Within DFT-HSE06, zinc-blende BP in F-43m is found to have a polycrystalline shear modulus G of 175 GPa, an effective isotropic Young modulus Y of 394 GPa, an orientation-averaged Poisson's ratio of 0.123, a C11 of 366 GPa, a C12 of 78.2 GPa and a C13 of 78.2 GPa. Measurements on it find a shear modulus of 136 GPa, a Young's modulus of 324 GPa, a Poisson's ratio of 0.15 (polycrystal, derived from nanoindentation modulus and X-ray bulk modulus), a C11 of 315 GPa (zincblende) and a C12 of 100 GPa (zincblende, 298 K, Brillouin scattering).

δ′-Al3Li was studied in RPBE, where its polycrystalline shear modulus G equals 41.7 GPa, its effective isotropic Young modulus Y equals 102 GPa, its orientation-averaged Poisson's ratio equals 0.225, its C11 equals 126 GPa, its C12 equals 29.6 GPa and its C13 equals 29.6 GPa.

half-Heusler CoZrSb was studied in optB86b-vdW, where its polycrystalline shear modulus G equals 80.6 GPa, its effective isotropic Young modulus Y equals 204 GPa, its orientation-averaged Poisson's ratio equals 0.262, its C11 equals 279 GPa, its C12 equals 74.4 GPa and its C13 equals 74.4 GPa. Measurements on it find a Young's modulus of 207 GPa (half-Heusler, polycrystal, PEM).

Within revTPSS, filled skutterudite Fe4PrP12 is found to have a polycrystalline shear modulus G of 125 GPa, an effective isotropic Young modulus Y of 300 GPa, an orientation-averaged Poisson's ratio of 0.201, a C11 of 350 GPa, a C12 of 75.9 GPa and a C13 of 75.9 GPa.

Within BLYP, layered LiCoO2 in R-3m is found to have a polycrystalline shear modulus G of 75.0 GPa, an effective isotropic Young modulus Y of 190 GPa, an orientation-averaged Poisson's ratio of 0.270, a C11 of 332 GPa, a C12 of 92.6 GPa and a C13 of 55.0 GPa. Experiment gives LiCoO2 (R-3m) a shear modulus of 80 GPa (pulse-echo ultrasound), a Young's modulus of 198 GPa (pulse-echo ultrasound) and a Poisson's ratio of 0.24 (pulse-echo ultrasound).

Within DFT-PBE, europium iron garnet (Fe5Eu3O12) is found to have a polycrystalline shear modulus G of 54.6 GPa, an effective isotropic Young modulus Y of 143 GPa, an orientation-averaged Poisson's ratio of 0.312, a C11 of 198 GPa, a C12 of 91.6 GPa and a C13 of 91.6 GPa. When it is measured, the shear modulus is 74.5 GPa (garnet, 298 K, Hill average of single-crystal stiffnesses), the Young's modulus is 192.6 GPa (garnet, 298 K, Hill average of single-crystal stiffnesses), the Poisson's ratio is 0.293 (garnet, 298 K, Hill average of single-crystal stiffnesses), the C11 is 251 GPa (garnet) and the C12 is 107 GPa (garnet, single crystal, 300 K).

ScF3 in Pm-3m, No. 221 was studied in r2SCANh, where its polycrystalline shear modulus G equals 44.5 GPa, its effective isotropic Young modulus Y equals 116 GPa, its orientation-averaged Poisson's ratio equals 0.307, its C11 equals 263 GPa, its C12 equals 19.2 GPa and its C13 equals 19.2 GPa.

Within r2SCAN+D4, chalcopyrite ZnGeAs2 in I-42d, No. 122 is found to have a polycrystalline shear modulus G of 44.6 GPa, an effective isotropic Young modulus Y of 111 GPa, an orientation-averaged Poisson's ratio of 0.243, a C11 of 113 GPa, a C12 of 51.1 GPa and a C13 of 52.1 GPa.

Within r2SCAN+rVV10, orthorhombic AlSmO3 is found to have a polycrystalline shear modulus G of 127 GPa, an effective isotropic Young modulus Y of 315 GPa, an orientation-averaged Poisson's ratio of 0.242, a C11 of 328 GPa, a C12 of 107 GPa and a C13 of 118 GPa. Experiment gives AlSmO3 (Pnma) a shear modulus of 123 GPa (perovskite, isotropic aggregate value).

Within LAK, rhombohedral BiFeO3 in R3c is found to have a polycrystalline shear modulus G of 30.0 GPa, an effective isotropic Young modulus Y of 81.1 GPa, an orientation-averaged Poisson's ratio of 0.351, a C11 of 204 GPa, a C12 of 92.7 GPa and a C13 of 28.9 GPa. In the lab, it shows a C11 of 215 GPa (by acoustic pump-probe spectroscopy, on a single crystal).

Within DFT-r2SCAN, rutile NiF2 is found to have a polycrystalline shear modulus G of 42.9 GPa, an effective isotropic Young modulus Y of 116 GPa, an orientation-averaged Poisson's ratio of 0.348, a C11 of 148 GPa, a C12 of 120 GPa and a C13 of 98.6 GPa. Experiment gives it a shear modulus of 45.9 GPa (rutile, 300 K, Hill average from single-crystal elastic constants, ultrasonic pulse), a Poisson's ratio of 0.331 (rutile, 300 K, Hill average from single-crystal elastic constants, ultrasonic pulse), a C11 of 145 GPa (300 K, ultrasonic pulse superposition), a C12 of 110.4 GPa (300 K, ultrasonic pulse superposition) and a C13 of 90.9 GPa (300 K, ultrasonic pulse superposition).

Within DFT-r2SCAN, half-Heusler BiPdLa is found to have a polycrystalline shear modulus G of 34.6 GPa, an effective isotropic Young modulus Y of 90.0 GPa, an orientation-averaged Poisson's ratio of 0.301, a C11 of 133 GPa, a C12 of 46.5 GPa and a C13 of 46.5 GPa. When it is measured, the Young's modulus is 83 GPa (half-Heusler, polycrystal, spark plasma sintered, PEM).